Computed values

Formula, Symmetry, Case, Method, Remark, Result, lab value
CaLu2ZrCu4, R-3m, -0.75% uniaxial strain along [0001], MACE-MPA-0 (machine-learned potential), -, volume per atom 19.7 Å3/atom, -
YSc2In2N5, Imm2, -, HSE06, -, computed direct band gap 2.417 eV, -
orthorhombic ordered Al₀.₇₅In₀.₂₅N, Cmmm, -, r2SCANh, -, computed direct band gap 4.914 eV, -
hexagonal V₆BiSb, P6̄m2, "ε_biax = +3% in the (112̄0) plane, all other strains zero", PBEsol, -, D(E) averaged from about 0.2 eV below to about 0.2 eV above E_F 0.834 states/eV per atom, -
zinc-blende ZnO, -, "ε_biax = -1.5% in the (111) plane, all other strains zero", PBE, without LO-TO splitting, highest phonon wavenumber at q = 0 (without LO–TO splitting) 385 cm^-1, "ZnO (P63mc): highest zone-centre phonon 552 cm⁻¹ (the silent B1 mode, at 10 K, by inelastic neutron scattering, on a single crystal)"
trigonal Al₄Te₂SeS, P3m1, -, PET-OMat-S+D3(BJ) (machine-learned potential), -, G_Hill 16.79 GPa; E_VRH 41.82 GPa; elastic constant C11 77.69 GPa; elastic constant C12 20.08 GPa; elastic constant C13 10.45 GPa; elastic constant C33 33.19 GPa, -
trigonal PbHfCO, P3m1, external pressure of 6 GPa, rev-vdW-DF2, -, theoretical density 9.868 g/cm3; mean nearest-neighbour distance 2.132 angstrom; ΔV/V -6.195 %, -
orthorhombic B₄N₃As, Amm2, -, r2SCAN, -, computed band gap E_g 0.31 eV, -
tetragonal Sr₂HfMnO₆, P4/mmm, -, WC, not the ground state, maximum local spin moment 2.627 μB, -
chalcopyrite copper gallium diselenide, -, -, PET-OMAD-S+D3(BJ) (machine-learned potential), -, minimum optical phonon frequency ω_min at the Γ point (imaginary modes negative) 54.88 cm^-1, -
ScBa2BiO6, P4/mmm, -, SevenNet-0 (machine-learned potential), -, volume per atom 15.5 Å3/atom, -
orthorhombic tridymite (silica), C222₁, -, PBE, -, m_e* 0.55 m0, "SiO2 (amorphous): electron mass 0.5 m_e (film, tunnelling effective mass, thermally grown thin oxide, Fowler-Nordheim tunnelling)"
hexagonal Nb₄VN₅, P6̄m2, -, LDA, -, D(E) averaged from about 0.2 eV below to about 0.2 eV above E_F 0.145 states/eV per atom, -
tetragonal HfZrCN, P4/mmm, -, PET-MAD-S 1.6 (machine-learned potential), -, minimum optical phonon frequency ω_min at the Γ point (imaginary modes negative) 164.6 cm^-1, -
PtPdSe2S2, P21/c, -, HSE06, -, computed direct band gap 1.583 eV, -
tetragonal tin dioxide, P4₂/nmc, -, SevenNet-l3i5+D3(BJ) (machine-learned potential), doubtful: the cell is unstable against strain in DFT, elastic constant C11 259.2 GPa; elastic constant C12 244.5 GPa; elastic constant C13 66.67 GPa; elastic constant C33 190.2 GPa; elastic constant C44 -33.48 GPa, -
hexagonal Tl₃Pb, P6₃/mmc, -, PBEsol, -, D(E) averaged from about 0.2 eV below to about 0.2 eV above E_F 0.506 states/eV per atom, -
L12 FeNi₃, -, uniaxial [111] strain of +1.5%, PBE, -, D(E) averaged from about 0.2 eV below to about 0.2 eV above E_F 0.769 states/eV per atom; mean carrier speed at the Fermi energy 3.108 10⁵ m/s; spin polarisation near the Fermi level -60.95 %; maximum local spin moment 2.908 μB; strain energy 2.239 meV per atom; longitudinal stress in uniaxial tension (+) or compression (−) 4.485 GPa, "unstrained FeNi3 (Cu3Au type, Pm-3m): ordered moment 2.97 μB (for Fe, ordered, neutron diffraction)"
orthorhombic AlB₃Sb₂P₂, Pmm2, -, PBE+D3(BJ), -, heat of formation 0.70 eV atom⁻¹, -
B2 RuTi, Pm3̄m, -, r2SCAN, without LO-TO splitting, highest phonon wavenumber at q = 0 (without LO–TO splitting) 228 cm^-1, -
SnC, P63mc, at 4 GPa, PBE+rVV10L, -, computed direct band gap 1.022 eV, -
monoclinic CdMnSe₂, Pm, -, r2SCAN, -, volume per atom 27.0 Å3/atom, -
monoclinic Pt₃Pd₂Ni₃Si₄, Pm, uniaxial [001] strain of +1.5%, PBEsol, -, D(E) averaged from about 0.4 eV below to about 0.4 eV above E_F 0.215 states/eV per atom, -
rhombohedral ordered PbTe₀.₅S₀.₅, R3̄m, same cell size and shape as In₂TeS, PBEsol, doubtful: the gap is so narrow that the bands may be crossed or inverted, computed band gap E_g 0.02 eV, -